Q: What does DFT-r2SCAN give for rhombohedral Ni$_2$H (space group R-3m, No. 166) (moments aligned ferromagnetically) (remark: doubtful)?
A: The near-Fermi-level density of states (DOS, window half-width ≈ 0.4 eV) is 0.947 states/eV per atom and the spin polarisation in the vicinity of the Fermi level is -61.24 %.

Q: What does PBE+D3(BJ) give for monoclinic InAlSe$_3$ (space group Cm, No. 8)?
A: The ΔH$_f$ is -0.62 eV atom⁻¹.

Task: estimate the DFT-PBE result for monoclinic ScSb$_3$Se$_3$Te$_3$ (space group Cm, No. 8) (at 3 GPa).
Answer: length of lattice vector a 13.98 angstrom, b lattice parameter 3.986 angstrom, unit-cell edge length c 10.00 angstrom, density ρ 6.139 g/cm³, mean nearest-neighbour (NN) spacing 2.763 angstrom and minimum first-shell distance around Sb 2.719 angstrom

Q: What does revPBE give for orthorhombic ordered Sn$_{0.25}$Si$_{0.75}$O$_2$ (space group Fmm2, No. 42) (remark: doubtful: it includes the strain energy of another functional's geometry)?
A: The ΔH$_f$ is -2.17 eV atom⁻¹.

Task: estimate the DFT-PBE result for PdAs2 (space group Pa-3).
Answer: average volume per atom 18.7 A^3/atom
Experiment gives it a volume of 17.87 Å³/atom (diffraction).

Q: What does DFT-PBEsol give for orthorhombic SiO$_2$ (space group Pna2$_1$, No. 33) (ε = +3.6% along [001], all other strain components zero)?
A: The calculated energy band gap is 5.53 eV.
Measurements on unstrained SiO2 (phase not stated) find a band gap of 8.8 eV.

Q: What does DFT-PBEsol give for monoclinic Pd$_2$Ni$_2$SiGe$_3$ (space group Pm, No. 6) (under biaxial strain of -2% in the (001) plane)?
A: The average volume per atom is 14.0 A^3/atom.

Q: What does MACE-MPA-0 (machine-learned potential) give for breithauptite (NiSb) (space group P63/mmc)?
A: The average volume per atom is 17.7 A^3/atom.
Experimentally, it has a volume of 17.22 Å³/atom (diffraction).

Task: estimate the PBE+U result for monoclinic Sr$_2$Ca$_2$Mn$_2$O$_7$ (space group P2$_1$/c, No. 14).
Answer: maximum spin magnetic moment on a single atom 3.800 Bohr magnetons

Q: What does DFT-PBEsol give for trigonal Ru$_2$RhPt (space group P3m1, No. 156) (uniaxial strain ε = -3.6% along [1-100])?
A: The E$_{strain}$ is 26.25 meV per atom and the uniaxial tensile stress (negative in compression) is -17.36 GPa.

Task: estimate the GFN1-xTB (tight binding) result for orthorhombic Sn$_2$PbSi$_5$ (space group Cmm2, No. 35) (under biaxial strain of -1% in the (001) plane).
Answer: average volume per atom 25.4 A^3/atom

Task: estimate the DFT-PBE result for rhombohedral RbZn$_2$BO$_3$Cl$_2$ (space group R32, No. 155).
Answer: hole conductivity effective mass (directional harmonic mean) 2.015 m0

Q: What does DFT-PBE give for monoclinic Mn$_3$FeAs$_4$ (space group Pm, No. 6)?
A: The ⟨d$_{NN}$⟩ (As site, 8-fold coordination) is 2.570 angstrom.

Q: What does WC give for cubic RhPtCuAl (space group F-43m, No. 216)?
A: The calculated energy band gap is 0.00 eV.

Task: estimate the SevenNet-l3i5 (machine-learned potential) result for monoclinic Ta$_4$Co$_6$RhCu (space group Cm, No. 8) (at 1.5 GPa).
Answer: average volume per atom 13.1 A^3/atom

Q: What does DFT-PBE give for cubic Ba$_2$LaNbO$_6$ (space group Fm-3m, No. 225) (remark: doubtful: it includes the strain energy of another functional's geometry)?
A: The ΔH$_f$ is -3.10 eV atom⁻¹.